Computed values

1. trirutile ZnTa2O6(103) slab: r2SCAN surface formation energy 1.24 J m⁻²
2. monoclinic AgAu2(001) slab (P2/m): r2SCAN surface formation energy 0.83 J m⁻²
3. GeIrO4 (P2/m): r2SCAN volume per atom 11.9 Å3/atom
4. rhombohedral Hf3N4 (R-3m): HSE06 calculated energy band gap 2.42 eV [measured: Hf3N4 (I-43d): band gap = 1.8 eV (at an unstated temperature, by x-ray absorption and emission)]
5. La4YON4 (Cm): r²SCAN+rVV10 shear modulus 77 GPa, Young's modulus 194 GPa
6. trigonal Y3CuSb3 (P3m1): r2SCAN incompressibility 71 GPa
7. tetragonal K2BaGa4Si8Te24 (P422): r²SCAN+rVV10 mass per unit volume 4.52 g/cm³, energy relative to competing phases 25 meV atom⁻¹, energy of cohesion 3.31 eV/atom
8. orthorhombic SrCoAl4(102) slab (Pmma), no spin: r2SCAN surface formation energy 1.19 J m⁻²
9. Bh CoPt: r2SCAN maximum atomic magnetic moment μ_max 2.15 Bohr magnetons, saturation magnetisation μ_0M_s 1.03 T, spin polarization ratio at the Fermi energy (absolute value) 64 %, lowest energy among non-FM spin configurations, referenced to FM 172.3 meV per magnetic atom [measured: CoPt (CuAuI type, P4/mmm): ordered moment = 1.6 μB (for Co, ordered); CoPt (L1_0, P4/mmm): saturation magnetisation = 1.02 T]
10. triclinic La16NiAu23Al7At (P1): r2SCAN magnetic moment 0.00 μB per atom
11. orthorhombic Ba6ZnSnO2 (Imm2): r2SCAN volume per atom 32.5 Å3/atom
12. monoclinic Na2Co5O10(100) slab (C2/m): r²SCAN+U+rVV10 surface formation energy 1.06 J m⁻²
13. tetragonal LiMgCdAlTe4 (I-4): the study of doping limits (r²SCAN, against HSE06's band edges) p-type Fermi level limit above E_v 0.82 eV, n-type pinning energy below the CBM 0.46 eV, lower of the n-type and p-type doping limits 0.46 eV
14. monoclinic Zr3O3N2 (C2): r2SCAN volume per atom 14.4 Å3/atom
15. monoclinic Li7Nb9O18 (Cm): r2SCAN maximum atomic magnetic moment μ_max 0.28 Bohr magnetons, saturation magnetisation μ_0M_s 0.00 T, lowest energy among non-FM spin configurations, referenced to FM -9 meV per magnetic atom
16. NiPd7In2Al2 (Pm): r²SCAN+rVV10 magnetic moment 0.00 μB per atom
17. triclinic Y6Hf12Ga4N9 (P-1): r2SCAN volume per atom 16.4 Å3/atom
18. rhombohedral Si2AsH4 (R-3), neutral V(Si) defect, Si-rich: r2SCAN formation energy E_f 0.15 eV
19. tetragonal SrMgSi (P4/nmm): r2SCAN incompressibility 45 GPa
20. trigonal Lu3C (P-3m1): LDA mass per unit volume 10.59 g/cm³, energy relative to competing phases 26 meV atom⁻¹, density of states at the Fermi level 1.09 per eV per atom
21. orthorhombic Sr2Si5N8 (Pmn2_1), B(Si) defect: r²SCAN, against HSE06's band edges E_A − E_V for B 1.09 eV, deepest defect level measured from the nearest band edge 1.09 eV
22. cubic La2Pt2O7 (Fd-3m): PBEsol calculated energy band gap 0.89 eV
23. orthorhombic Al2VO4 (Pnma), neutral Va(V) defect, V-rich: r²SCAN+U formation energy E_f 2.41 eV
24. tetragonal RbRh2HgSn5 (I4/mcm): r2SCAN volume per atom 26.0 Å3/atom